First-principles data

Compound; Space group; System; Theory; Remark; Result; experiment
Ba₄BrIN₂; R-3m, rhombohedral; -; MACE-MPA-0 (machine-learned potential); -; "single-crystal elastic constant C44 18.41 GPa; ν_VRH 0.321; longitudinal sound velocity vl (polycrystalline) 3.299 km s⁻¹; transverse wave speed cT in a polycrystalline solid 1.695 km s⁻¹; θD from the mean sound velocity 179.6 K"; -
Cd3Be2Se4Te; R3m; -; HSE06; -; theoretical band-gap energy 0.9 eV; -
orthorhombic indium tungstate; -; +3% biaxial strain in the (001) plane; HSE06; -; average volume per atom 20 A^3/atom; unstrained In2W3O12 (Pbcn): volume = 18.38 Å³/atom (diffraction)
As₂BiGa₄N; R3m, rhombohedral; -; PET-OMat-S (machine-learned potential); without LO-TO splitting; maximum zone-center phonon frequency (no LO-TO splitting) 579 cm-1; -
VCu2Ge; I4/mmm; -1% uniaxial strain along [110]; r2SCAN; -; mean lateral strain ε_lat 0.301 %; -
Ba2BiSbO6; R-3; +1% biaxial strain in the (0001) plane; HSE06; -; average volume per atom 16 A^3/atom; unstrained Ba2BiSbO6 (R-3): volume = 15.66 Å³/atom (diffraction)
CaC2; I4/mmm; +4.5% biaxial strain in the (001) plane; PBEsol; -; "a 3.997 Å; c 6.307 Å; density ρ 2.113 g/cm^3; mean NN distance 1.682 Å; minimum first-shell coordination distance d_min of C 1.262 Å; maximum first-shell C–neighbour separation r_max 1.262 Å"; "unstrained CaC2 (C11, CaC2 type, I4/mmm): a = 3.87, c = 6.37 Å (form stable below 480 C); unstrained CaC2 (I4/mmm): density = 2.22 g/cm³ (specific gravity)"
Ge₂H₆Zn; P2₁/c, monoclinic; -; HSE06+BSE; -; refractive index n at 589 nm with electron-hole interaction 2.583; -